HSE06+D3 run on B2 IrSc [Pm-3m] finished: V/N = 16 Å^3/atom [expt.: volume = 16.48 Å³/atom (diffraction)]
SCAN run on Th2Se5 [Pbcn] finished: cell parameter a = 7.973 Å, b-axis lattice constant = 10.736 Å, lattice constant c = 7.983 Å [expt.: a = 7.922, b = 10.716, c = 7.938 Å (diffraction, on the paper's own axes)]